Simulation summary

Within DFT-PBEsol, Zr2GeSiO8 (I-4) is found to have a cell volume per atom of 10.1 Å3/atom.

Within PET-MAD-S 1.6 (machine-learned potential), KTlTiF6 (P3m1) is found to have a cell volume per atom of 15.3 Å3/atom.

Within PET-OMAD-S (machine-learned potential), In2GaAlSbAs3 (Cm) is found to have a cell volume per atom of 27.0 Å3/atom.

KMg4AsO3 (P-6m2) was studied in DFT-PBE, where its cell volume per atom equals 18.1 Å3/atom.

Ti3VO8 (Cm) was studied in PET-OMat-S (machine-learned potential), where its cell volume per atom equals 12.2 Å3/atom.

CdZnSeS (I212121) was studied in Stillinger-Weber (force field), where its cell volume per atom equals 23.7 Å3/atom.

When TiO2 (P42/mnm) is measured, the volume is 10.39 Å³/atom (diffraction). Within DFT-r2SCAN, TiO2 (P6222) is found to have a cell volume per atom of 19.8 Å3/atom.

K2Na2PCl (Pmn21) was studied in PW91, where its cell volume per atom equals 29.5 Å3/atom.

ordered Ti0.5Zr0.5C (P4/mmm) was studied in r2SCAN+D3(BJ)-ATM, where its cell volume per atom equals 11.6 Å3/atom.

Within MACE-MPA-0 (machine-learned potential), ordered Ga0.5Al0.5P (P3m1) is found to have a cell volume per atom of 20.9 Å3/atom.

Within PET-MAD-S 1.6 (machine-learned potential), ZrTaC2 (P4/mmm) is found to have a cell volume per atom of 12.0 Å3/atom.

Li3Mg5 (Im-3m) was studied in MEAM (force field), where its cell volume per atom equals 21.1 Å3/atom.

Within PET-MAD-S 1.6 (machine-learned potential), Li3TlTe2Se (P4/mmm) is found to have a cell volume per atom of 28.8 Å3/atom.

Measurements on ZrCo6Ge6 (P6/mmm) find a volume of 13.32 Å³/atom (diffraction). Within SevenNet-l3i5 (machine-learned potential), ZrCo6Ge6 (P6/mmm) is found to have a cell volume per atom of 13.3 Å3/atom.

Within DFT-r2SCAN, TiRuV4W2O20 (Pm) is found to have a cell volume per atom of 15.3 Å3/atom.

ordered CdS0.2Se0.8 (Imm2) was studied in Stillinger-Weber (force field), where its cell volume per atom equals 27.1 Å3/atom.